Calculated properties

PBEsol gives Sm2BiO2 (I4/mmm) a magnetic moment of 2.05 Bohr magnetons per atom. LDA gives CrPdAgAu (Pmmm) a magnetic moment of 1.04 Bohr magnetons per atom. PBEsol predicts that the (11-20) surface of Mn2Fe2Co (R3m) (4.8 Å film) (remark: doubtful) has a magnetic moment of 0.65 Bohr magnetons per atom. PBEsol+SOC gives ordered Fe2Ga0.5Al2.5 (P4/mmm) a magnetic moment of 0.13 Bohr magnetons per atom. HSE06 gives Sr2UAg2S5 (C2/m) a magnetic moment of 0.20 Bohr magnetons per atom. TM gives the Fe4Pt3Pd2 (001) surface (C2/m) (7.7 Å slab) a magnetic moment of 1.65 Bohr magnetons per atom. WC gives L10 iron platinum a magnetic moment of 1.59 Bohr magnetons per atom. In the lab, it shows a net moment of 1.7 μB/atom. PBEsol gives MgZn2NiO4 (Cmmm) a magnetic moment of 0.25 Bohr magnetons per atom. PBEsol gives Cs4CrTe4 (I-42m) a magnetic moment of 0.22 Bohr magnetons per atom. HSE06 predicts that Cd4MnS4Se (I-4) has a magnetic moment of 0.50 Bohr magnetons per atom. HSEsol gives uranium sesquinitride (P-3m1) a magnetic moment of 0.60 Bohr magnetons per atom. HSE12s gives a two-dimensional structure of PVS4 (C2/m) (1L nanosheet) a magnetic moment of 0.33 Bohr magnetons per atom. r2SCAN gives TaFe (Pm-3m) a magnetic moment of 0.48 Bohr magnetons per atom. HSE06 gives the PtNiO2 (11-20) surface (R-3m) (8.5 Å slab) (remark: not the ground state) a magnetic moment of 0.28 Bohr magnetons per atom. r2SCAN predicts that the strontium cobalt tungstate (100) surface (I4/m) (5.5 Å slab) (remark: not the ground state) has a magnetic moment of 0.30 Bohr magnetons per atom. r²SCAN+SOC predicts that Mn2Ge (P63/mmc) has a magnetic moment of 1.98 Bohr magnetons per atom. HSE06 predicts that the (110) surface of La2CrGa6 (Fm-3m) (12.6 Å film) (remark: not the ground state) has a magnetic moment of 0.42 Bohr magnetons per atom. r2SCAN predicts that the (11-20) surface of CoPt2Ni3 (P3m1) (3.9 Å film) has a magnetic moment of 0.95 Bohr magnetons per atom. HSE06 predicts that VH4O2Cl2 (C2/m) (remark: not the ground state) has a magnetic moment of 0.33 Bohr magnetons per atom. PBEsol gives the MnCoPt2Ni2 (001) surface (P2/m) (19.0 Å slab) a magnetic moment of 1.16 Bohr magnetons per atom. PBEsol predicts that the CrNiP (010) surface (Pnma) (5.2 Å slab) (remark: not the ground state) has a magnetic moment of 0.82 Bohr magnetons per atom. HSE06 gives the (100) surface of MnFe2Ni3 (P4/nmm) (5.2 Å film) a magnetic moment of 2.09 Bohr magnetons per atom. r2SCAN gives Ni3PdAu2Zn2 (Fmmm) a magnetic moment of 0.16 Bohr magnetons per atom. LDA predicts that CrZrCN (R3m) (remark: not the ground state) has a magnetic moment of 0.54 Bohr magnetons per atom.